BaCd₂CTe(112̄0) surface (P3m1, trigonal), t_film = 4.4 Å
functional: PBEsol
calculated energy band gap: 0.69 eV

marcasite-type RuSb₂(010) surface (Pnnm, orthorhombic), t_film = 10.0 Å
functional: LDA
calculated energy band gap: 0.00 eV
experiment: bulk RuSb2 (Pnnm): band gap = 0.3 eV (powder, 300 K, thermal activation of conductivity)

K₂Be₂AsP(112̄0) surface (P6̄m2, hexagonal), t_film = 7.6 Å
functional: HSE06@PBE
calculated energy band gap: 2.31 eV

h-BN-type MgO(0001) surface, t_film = 10.6 Å
functional: HSE06
calculated energy band gap: 4.80 eV
experiment: bulk MgO (magnesia, Fm-3m): band gap = 7.8 eV